Computed values

According to PBE+U, Ba₅Fe₂O₁₀Ru [#139] has a ΔH_f of -2.31 eV atom⁻¹.
At the PET-OMAD-S (machine-learned potential) level, CuAsSe2 [R3m] shows a ΔH_f of 0.04 eV atom⁻¹. Experimentally, CuAsSe2 (phase not stated) has a formation enthalpy of -73.8 kJ/mol (298 K, EMF).
At the SevenNet-0 (machine-learned potential) level, Hf₂KO₆Sc [#38] shows a ΔH_f of -3.16 eV atom⁻¹.
According to DFT-PBEsol, Al₃CuNiRu [#156] has a ΔH_f of -0.52 eV atom⁻¹.
According to DFT-PBE, Al₂GaInN₆Sc₂ [#5] (43% unlike-species pairs, C2 ordering) (remark: doubtful: it includes the strain energy of another functional's geometry) has a ΔH_f of -0.92 eV atom⁻¹.
According to vdW-DF-cx, a sheet of GeSb2S4 has a ΔH_f of -0.30 eV atom⁻¹.
At the PET-MAD-S 1.6 (machine-learned potential) level, NaKHgTe2 [P-4m2] shows a ΔH_f of -0.59 eV atom⁻¹.
At the DFT-PBEsol level, CoFeC4 [R-3m] shows a ΔH_f of 1.57 eV atom⁻¹.
At the DFT-PBE level, CoPt [#12] shows a ΔH_f of -0.06 eV atom⁻¹. When CoPt (P4/mmm) is measured, the formation enthalpy is -25 kJ/mol (thermochemical compilation).
According to DFT-PBE, Hf₃O₈Ti [#215] has a ΔH_f of -3.40 eV atom⁻¹.
At the DFT-r2SCAN level, SSeSn [#5] (C2-ordered) shows a ΔH_f of -0.40 eV atom⁻¹.
According to DFT (LDA), Si₄TiW [#22] has a ΔH_f of -0.53 eV atom⁻¹.
According to DFT-r2SCAN, HfS₈Sn₂Ti [#12] has a ΔH_f of -1.02 eV atom⁻¹.
According to DFT (LDA), MoReTe4 [P-6m2] (remark: doubtful: it includes the strain energy of another functional's geometry) has a ΔH_f of 0.06 eV atom⁻¹.
According to vdW-DF-cx, AlCHfV [#164] (25% unlike-species pairs, P-3m1 ordering) (remark: doubtful: it includes the strain energy of another functional's geometry) has a ΔH_f of -0.57 eV atom⁻¹.
According to MS2, D03 Fe₃Ga [#225] (remark: doubtful: it includes the strain energy of another functional's geometry) has a ΔH_f of -0.08 eV atom⁻¹.
According to AM05, Al₆TaTi [#65] (remark: doubtful: it includes the strain energy of another functional's geometry) has a ΔH_f of -0.38 eV atom⁻¹.
At the PBE+U level, Cu₂F₈MnZr [#82] shows a ΔH_f of -2.79 eV atom⁻¹.
According to r²SCAN+D3(BJ), Ga3AlP2Sb2 [Pmm2] (remark: doubtful: it includes the strain energy of another functional's geometry) has a ΔH_f of -0.32 eV atom⁻¹.
According to DFT-PBE, O₆Pb₂ScTa [#38] has a ΔH_f of -2.34 eV atom⁻¹.
According to DFT-PBE, Ge2CSe6 [C222] has a ΔH_f of 0.33 eV atom⁻¹.
At the DFT-PBEsol level, In2B2AlP5 [Cm] shows a ΔH_f of -0.15 eV atom⁻¹.
According to DFT-PBE, HfZrO4 [Pc] has a ΔH_f of -3.51 eV atom⁻¹.
According to DFT-PBE, GeO₄Sn [#216] has a ΔH_f of -1.32 eV atom⁻¹.